vdW-DF gives H4CoO2F2 [C2/m] a volume of 9.0 Å3/atom.

r2SCAN gives marcasite FeS2 [Pnnm] (-1.2% uniaxial strain along [010]) a lattice constant a of 4.432 Å, a unit-cell parameter b of 5.336 Å, a unit cell dimension c of 3.384 Å, a mass per unit volume of 4.977 g cm⁻³, a mean NN distance of 2.202 Å and a shortest Fe–neighbor distance in the first coordination shell of 2.207 Å. Experiment gives FeS2 (Pnnm) a = 4.445, b = 5.425, c = 3.386 Å (diffraction, on the paper's own axes). Experiment gives unstrained FeS2 (marcasite, Pnnm) a density of 4.89 g/cm³ (specific gravity).